First-principles data

1. zinc-blende YN: r2SCAN+rVV10 cell volume per atom 18.2 Å3/atom [lab value: YN (Fm-3m): volume = 14.50 Å³/atom (diffraction)]
2. ordered In0.5Al0.5N (space group No. 156), [0001] axis strained uniaxially by +3%: PBE+D3(BJ) m_e* 0.10 m₀
3. ordered W0.25Mo0.75 (space group No. 12), (010) biaxial strain, ε = -1%: EAM (force field) strain energy 4.960 meV atom⁻¹, ⟨σ_∥⟩ (tension positive) -5.128 GPa
4. barium telluride (BaTe) (space group No. 225), lattice fixed to that of EuTe: PBE VRH Poisson's ratio 0.361
5. NbVN2 (space group Pmm2): PET-OMat-S (machine-learned potential) Hill shear modulus 224.5 GPa, VRH-averaged elastic modulus E 547.2 GPa
6. GaAl3As4 (space group Amm2): GW (G0W0 from PBE) calculated energy band gap 1.92 eV [lab value: Ga0.25Al0.75As (alloy, F-43m): band gap = 2.0 eV (300 K, indirect, Schottky barrier photoresponse)]
7. Ga2SiTe (space group No. 156), (0001) biaxial strain, ε = -1%: PBE+D3(BJ) cell volume per atom 25.4 Å3/atom
8. hafnium zirconium titanium oxide (HfZrTi2O8) (space group No. 25), strained +3% in shear between [001] and [010]: r2SCAN+D3(BJ)-ATM hole effective mass (harmonic mean over directions) 1.835 m₀, strain energy 1.060 meV atom⁻¹, stress in shear 0.902 GPa